Computed values

At the SCAN level, Ge7SeTe6 (#146) shows a calculated largest eigenvalue gap in the neighborhood of the Fermi level of 0.531 eV and a calculated energy gap between occupied and unoccupied states of 0.531 eV.
At the DFT (r2SCAN) level, a chlorine atom occupying a sulfur lattice site (site 2 of 3) in Sn2S3Se (#44) (1 in every 12 substituted) shows a unit-cell parameter a of 7.408 Å, a lattice constant b of 7.552 Å, a length of lattice vector c of 10.60 Å, a mean dopant–neighbour distance over the 3 closest atoms of 2.792 Å and a per-atom volume change ΔV/V0 of 0.534 %.
According to DFT (LDA), KNaAg4S3 (#8) (remark: doubtful: it includes the strain energy of another functional's geometry) has a ΔEf of -0.47 eV/atom.
At the AM05 level, a neutral iron monovacancy in FePdSi4 (#166) (24-site supercell) shows a density of states N(E) averaged over approximately EF ± 0.4 eV of 0.373 states/eV per atom.
At the DFT (r2SCAN) level, a neutral carbon monovacancy in CaCH2O3Cl (#12) (supercell size: 32 atoms, reference: pure elements) (remark: doubtful: it includes the strain energy of another functional's geometry) shows an E_f of 3.49 eV.
According to PBE+D3(BJ), an isolated sheet of WSSe (#160) (4-layer slab) has a cleavage energy Ecl of 0.67 J m-2.
According to DFT (PBE), a film, in (110) orientation, of TaNbTc2 (approximately 9 Å thick, with Ti on the outermost Ta sites) has a density of states N(E) averaged over approximately EF ± 0.2 eV of 0.862 states/eV per atom.
At the DFT (LDA) level, an indium atom occupying a tin lattice site (site 2 of 2) in Sn3GeO8 (#65) (1 in every 6 substituted) shows a calculated largest eigenvalue gap in the neighborhood of the Fermi level of 0.807 eV and a calculated energy gap between occupied and unoccupied states of 0.000 eV.
At the DFT (PBE) level, the (100) surface of TiIrSi2 (Pmn21) (7.8 Å film) shows a calculated VBM–CBM gap of 0.00 eV.
According to PBE0, neutral sulfur on the selenium site (site 1 of 5) in In8Se5S3 (#6) (32-site supercell) has a calculated largest eigenvalue gap in the neighborhood of the Fermi level of 1.895 eV and a calculated energy gap between occupied and unoccupied states of 1.895 eV.
According to DFT (PBE), the (111) fluorite-type CoSi2 surface (#225) (film 9.2 angstroms in thickness) (remark: doubtful: it includes the strain energy of another functional's geometry) has a surface energy of 1.52 J m-2.
According to DFT (LDA), the (11-20) HgZnSeTe surface (#160) (film 6.5 angstroms in thickness) has a VBM depth below vacuum of 5.52 eV.
At the DFT (PBEsol) level, the (001) LiAlO2 surface (#92) (film 4.7 angstroms in thickness) shows a VBM depth below vacuum of 6.11 eV.
Measurements on Ni3Fe (Pm-3m) find a saturation moment per atom of 1.2 μB (Cu3Au type, ordered, approximate). At the DFT (LDA) level, L12 Ni3Fe (Pm-3m) shows a magnetization M of 1.16 μ_B/atom.
According to DFT (PBE), a neutral oxygen monovacancy (next to 2 Zr) in ZrNbO4 (#115) (24-site supercell) (remark: doubtful) has a density of states N(E) averaged over approximately EF ± 0.4 eV of 0.460 states/eV per atom.
When GaSb (F-43m) is measured, the work function is 4 eV (single crystal, (100) face, p-type). At the DFT (PBE) level, the (100) GaSb surface (#119) (film 13.9 angstroms in thickness) shows a work function φ of 4.20 eV.
At the DFT (PBE) level, Al5P3Sb2 (#119) shows a calculated VBM–CBM gap of 0.89 eV.
According to SevenNet-0 (machine-learned potential), neutral fluorine at an interstitial site in LiLa4CuO8 (#65) (supercell size: 28 atoms, reference: pure elements) has an E_f of -1.66 eV.
At the DFT (PBEsol) level, the (100) Mn2Sb surface (#129) (film 7.7 angstroms in thickness) (remark: not the ground state; doubtful: the cells may differ in a second way, such as a distortion that only some of them made, so their differences needn't come from the stated change) shows a work function φ of 4.28 eV.
According to PET-OMat-S+D3(BJ) (machine-learned potential), SbScSe2Te (R3m) has a ΔEf of -0.82 eV/atom.
At the DFT (PBE) level, Li5ReO6 (C2/m) (remark: doubtful: it includes the strain energy of another functional's geometry) shows a ΔEf of -1.99 eV/atom.
At the PET-OMat-S (machine-learned potential) level, neutral phosphorus on the gallium site in wurtzite GaP (#186) (36-atom supercell, Ga-rich conditions) shows an E_f of 3.37 eV.
Measurements on bulk BaHfN2 (P4/nmm) find a smallest direct gap of 2.18 eV (298 K, diffuse reflectance). At the hybrid DFT (HSE06) level, the (11-20) BaHfN2 surface (#160) (film 3.6 angstroms in thickness) shows a calculated minimum direct band gap of 1.873 eV.
At the TPSS level, ZrGeSi4N8 (#6) (remark: doubtful: it includes the strain energy of another functional's geometry) shows an energy of mixing ΔE_mix (reference states: GeSi2N4 and ZrSi2N4, both in space group P21/m) of 38.98 meV/atom.